Calculated properties

Q: What does AM05 give for Ti2Ru3Al in P4/mmm, no. 123 ((001) plane strained biaxially by +2.4%)?
A: The volume is 14.2 Å³ per atom.

Q: What does HSE06 give for Mg2Hg2Zn3Te7 in R3m, no. 160?
A: The volume is 32.2 Å³ per atom.

Q: What does SOGGA11 give for Ga3In2As4Sb in Imm2, no. 44?
A: The volume is 26.4 Å³ per atom.

Q: What does r2SCAN give for InGaNAs in R3m, no. 160 ((0001) plane strained biaxially by -3%)?
A: The volume is 18.2 Å³ per atom.

Task: estimate the r2SCAN result for Mg2Cd3Se2Te3 in Imm2 (at 4 GPa).
Answer: volume 29.5 Å³ per atom

Q: What does PET-MAD-S 1.6 (machine-learned potential) give for TiGe3O8 in C222, no. 21?
A: The volume is 10.6 Å³ per atom.

Q: What does PET-OMAD-S (machine-learned potential) give for In5PAsSb3 in Imm2?
A: The volume is 31.3 Å³ per atom.

Q: What does r2SCAN+D3(BJ) give for V3S4Se2 in P3m1, no. 156?
A: The volume is 18.3 Å³ per atom.

When unstrained LiH (Fm-3m) is measured, the volume is 8.16 Å³/atom (diffraction).
Q: What does PET-MAD-S 1.6 (machine-learned potential) give for LiH in R3m, no. 160 ((0001) plane strained biaxially by -1.5%)?
A: The volume is 7.8 Å³ per atom.

Q: What does PBEsol give for TiCuGe in P-62m, no. 189?
A: The volume is 14.1 Å³ per atom.

Q: What does r2SCAN give for Ta4Nb4MnFe in Cmmm, no. 65 (ε_[010] = +0.8%, uniaxial)?
A: The volume is 16.4 Å³ per atom.

Task: estimate the r2SCAN result for Sc3Si2 in P4/mbm, no. 127.
Answer: volume 19.4 Å³ per atom

When HgCl (I4/mmm) is measured, the volume is 27.35 Å³/atom (diffraction).
Task: estimate the HSE06+D3 result for calomel (HgCl).
Answer: volume 28.8 Å³ per atom

Task: estimate the vdW-DF-cx result for MgAgAsO4 in Cmcm, no. 63.
Answer: volume 12.2 Å³ per atom

Q: What does HSE06 give for CrNi2Ag in P4/mmm (at 5 GPa)?
A: The volume is 12.0 Å³ per atom.

Task: estimate the r2SCAN+SOC result for CsAuF6 in R-3m (+0.5% biaxial strain in the (0001) plane).
Answer: volume 18.7 Å³ per atom